Within PBEsol, rocksalt GeSe is found to have a volume of 21.5 Å³/atom. Experimentally, GeSe (Pnma) has a volume of 22.57 Å³/atom (diffraction).